DFT results

Crystal & Symmetry & Case & Functional & Remark & Result & experiment \\
\hline
ZnPbS$_2$ (zinc lead sulfide) & P4mm, No. 99 & at 2 gigapascals & rev-vdW-DF2 & - & volume 21.6 Å³/atom & - \\
WMo$_2$ intermetallic & P-3m1, No. 164 & +3.6% (0001) biaxial strain & GGA-PBEsol & - & density of states within about 0.2 eV of the Fermi level 0.591 states/eV per atom; mean Fermi velocity 6.954 10⁵ m/s; energy relative to the unstrained cell 54.14 meV/atom; mean in-plane stress, positive in tension 15.44 GPa & - \\
Fe3MnPt3Ni & P2/m & - & DFT-LDA & - & net moment 1.65 μB/atom & - \\
Ga$_2$In$_2$SeTe$_3$ & Fmm2, No. 42 & +3% (100) biaxial strain & HSE06 hybrid DFT & - & calculated band gap 1.12 eV & - \\
Ba$_2$TiRuO$_6$ (barium titanium ruthenium oxide) & Fm-3m, No. 225 & - & r2SCAN meta-GGA & - & volume 12.8 Å³/atom & - \\
FeNiSi$_2$ (iron nickel silicide) & P2$_1$, No. 4 & - & GGA-PBE & - & shortest distance from Si to its first shell of neighbours 2.286 Å; longest distance from Si to its first shell of neighbours 2.835 Å & - \\
BaFe$_2$SnO$_6$ (barium iron tin oxide) & P4/mmm, No. 123 & - & PET-OMat-S (machine-learned potential) & - & shear modulus (Hill average) 51.92 GPa; Young's modulus (Hill average) 138.6 GPa; elastic constant C11 170.8 GPa; elastic constant C12 134.5 GPa; elastic constant C13 103.9 GPa; elastic constant C33 234.6 GPa & - \\
AsNa$_6$O$_8$P & P23, No. 195 & at 2.5 gigapascals & RPBE & - & mean electron mass 0.49 m_e & - \\
CCaNSb & R3m, No. 160 & - & HSE06@PBE & - & calculated band gap 0.83 eV & - \\
AuCuSn$_2$ intermetallic & P-3m1, No. 164 & +2% (0001) biaxial strain & MACE-MPA-0 (machine-learned potential) & - & energy relative to the unstrained cell 5.749 meV/atom; mean in-plane stress, positive in tension 2.112 GPa & - \\
GeO$_8$Si$_3$ & Immm, No. 71 & (010) in-plane biaxial strain of +3%, no out-of-plane cell relaxation & optB88-vdW & - & hole mass (harmonic mean over directions) 1.376 m_e & - \\
Li$_3$Ni$_2$O$_6$Sb & C2/m, No. 12 & C2/m atomic arrangement with 67% mixed pairs & LDA+U & - & net moment 0.33 μB/atom & - \\
SnCd2S3 & I4/mmm & - & PET-OMAD-S (machine-learned potential) & - & shear modulus (Hill average) 30.25 GPa; Young's modulus (Hill average) 79.40 GPa; elastic constant C11 104.0 GPa; elastic constant C12 60.52 GPa; elastic constant C13 42.46 GPa; elastic constant C33 136.7 GPa & - \\
HgZn$_3$Te$_4$ (mercury zinc telluride) & P3m1, No. 156 & - & PET-OMat-S+D3(BJ) (machine-learned potential) & - & elastic constant C44 15.52 GPa; Poisson's ratio (Hill average) 0.325; longitudinal speed of sound in a polycrystal 3.311 km/s; transverse speed of sound in a polycrystal 1.686 km/s; elastic Debye temperature 181.3 K & - \\
CuInOTe & Pmm2, No. 25 & at the lattice parameters of ScCuOTe & GGA-PBEsol & - & mean Fermi velocity 2.737 10⁵ m/s & - \\
tetragonal barium titanate & - & +2.4% (110) biaxial strain & GGA-PBE & - & volume 13.8 Å³/atom & unstrained BaTiO3 (P4mm): volume 12.85 Å³/atom (diffraction) \\
Sr2HfNbO6 & P4/m & - & MACE-MPA-0 (machine-learned potential) & - & volume 13.8 Å³/atom & - \\
PbCaHf$_2$O$_6$ (lead calcium hafnium oxide) & P4/mmm, No. 123 & at 1.5 gigapascals & GGA-PBEsol & - & lattice constant a 5.761 Å; lattice constant c 4.072 Å; density 8.603 g/cm³; mean distance to the nearest neighbour 2.202 Å; shortest distance from Ca to its first shell of neighbours 2.849 Å; longest distance from Ca to its first shell of neighbours 2.881 Å & - \\
Hg$_6$SSe$_5$ & Cm, No. 8 & - & Stillinger-Weber (force field) & - & volume 27.6 Å³/atom & - \\
titanium dioxide & P6$_2$22, No. 180 & - & GGA-PBE & doubtful & lowest optical phonon at the zone centre (negative if imaginary) 11.26 cm⁻¹ & - \\
TaNbC$_2$ (tantalum niobium carbide) & P-6m2, No. 187 & (0001) in-plane biaxial strain of +1.5%, no out-of-plane cell relaxation & WC & - & density of states within about 0.2 eV of the Fermi level 0.862 states/eV per atom; energy relative to the unstrained cell 9.800 meV/atom; mean in-plane stress, positive in tension 9.652 GPa & - \\
TiRh intermetallic & P4/mmm, No. 123 & - & GGA-PBE & - & density of states within about 0.2 eV of the Fermi level 1.265 states/eV per atom; mean Fermi velocity 3.476 10⁵ m/s & - \\
zirconium silicate & Imm2, No. 44 & - & HSE06@PBE & - & calculated smallest direct gap 6.474 eV & - \\
InGa$_2$P$_3$ (indium gallium phosphide) & I-4m2, No. 119 & - & GGA-PBEsol & - & elastic Debye temperature 373.9 K & - \\
stannite Cu$_2$GeTe$_4$Zn & - & - & r2SCAN meta-GGA & - & elastic constant C44 35.57 GPa; Poisson's ratio (Hill average) 0.292; longitudinal speed of sound in a polycrystal 3.872 km/s; transverse speed of sound in a polycrystal 2.098 km/s; elastic Debye temperature 231.8 K & - \\
Ce$_3$Tl intermetallic & Pm-3m, No. 221 & +2% (001) biaxial strain & SevenNet-0 (machine-learned potential) & - & energy relative to the unstrained cell 3.318 meV/atom; mean in-plane stress, positive in tension 0.836 GPa & - \\
aluminum & - & uniaxial strain ε = -1% along [111] & EAM (force field) & - & energy relative to the unstrained cell 0.489 meV/atom; uniaxial stress, positive in tension -1.003 GPa & - \\
SnSi2Ge3 & I-4m2 & - & GGA-PBE & - & bulk modulus 63 GPa & - \\
AgCu$_2$Sn intermetallic & F-43m, No. 216 & at 8 gigapascals & r²SCAN+rVV10 & - & calculated band gap 0.00 eV & - \\
PbSi$_9$ (lead silicide) & C2, No. 5 & - & PET-OMAD-S (machine-learned potential) & - & volume 16.6 Å³/atom & - \\
CdMnO$_2$ (cadmium manganese oxide) & R-3m, No. 166 & +2.25% (0001) biaxial strain & GGA-PBE & not the ground state & calculated band gap 0.00 eV & - \\
MnFeCoNi intermetallic & Pmm2, No. 25 & - & DFT-LDA & doubtful: the run may have ended in a false, metastable or unconverged electronic or spin state & density of states within about 0.2 eV of the Fermi level 1.962 states/eV per atom; mean Fermi velocity 1.932 10⁵ m/s; largest spin moment on one atom 0.001 μB & - \\